DFT results

HSE06+D3 predicts that rock-salt europous oxide has an isotropic shear modulus of 66.0 GPa, an isotropic Young's modulus of 163 GPa, an isotropic Poisson's ratio of 0.232, an elastic constant C11 of 216 GPa, an elastic constant C12 of 44.2 GPa and an elastic constant C13 of 44.2 GPa. As measured, it has a C11 of 190 GPa (ultrasonic velocity) and a C12 of 42.5 GPa (single crystal, 78 K, ultrasonic velocities). PBE gives KTP-type RTA a static dielectric constant of 19.